1. Si (Ia-3), +1.5% biaxial strain in the (110) plane: DFT (r2SCAN) energy relative to the unstrained cell 5.388 meV/atom, mean in-plane stress, positive in tension 3.115 GPa
2. Sc$_{3}$YO (No. 221), pressure: 0.5 GPa: HSE12s (remark: without LO-TO splitting) highest zone-center phonon frequency 233 cm-1
3. SeS$_{2}$ (No. 5), +1.5% uniaxial deformation along [010], cell otherwise fixed: r2SCAN+D3(BJ) mean distance to the nearest neighbour 2.109 Å, shortest distance from Se to its first shell of neighbours 2.233 Å, longest distance from Se to its first shell of neighbours 2.233 Å
4. TaP (No. 109), +1.6% biaxial strain parallel to (001): DFT (r2SCAN) lattice constant a 3.375 Å, lattice constant c 11.25 Å, density 10.98 g/cm³, mean distance to the nearest neighbour 2.532 Å, shortest distance from P to its first shell of neighbours 2.532 Å, longest distance from P to its first shell of neighbours 2.560 Å; vs experiment: unstrained TaP (I41md): a = 3.317, c = 11.33 Å, density = 11.1 g/cm³
5. AgCuIn$_{2}$Se$_{4}$ (No. 121): B1WC volume 25.4 Å³/atom
6. MgSnSe$_{2}$ (No. 156): PBEsol+SOC computed band gap 1.08 eV
7. ZrTiLiIn (P4mm): DFT-PBEsol computed band gap 0.00 eV
8. RhCo$_{4}$ (No. 87): SevenNet-0 (machine-learned potential) volume 11.5 Å³/atom
9. CaYAgZn (F-43m): DFT-PBEsol Drude plasma energy (mean over directions) 4.552 eV, resistivity times mean free path, ρλ (mean over directions) 13.36 10⁻¹⁶ Ω m², Poisson's ratio (Hill average) 0.287, longitudinal speed of sound in a polycrystal 4.123 km/s, transverse speed of sound in a polycrystal 2.253 km/s, elastic Debye temperature 263.6 K
10. AcHgO$_{6}$I (No. 149): DFT (r2SCAN) lattice constant a 5.644 Å, lattice constant c 5.122 Å, density 7.644 g/cm³, mean distance to the nearest neighbour 2.011 Å
11. ordered In$_{0.5}$Al$_{0.5}$Se (No. 62): DFT-PBEsol transverse speed of sound in a polycrystal 1.589 km/s, elastic Debye temperature 176.8 K
12. ZnNbF6 (P312), +0.8% biaxial strain in the (0001) plane: DFT-PBEsol volume 13.0 Å³/atom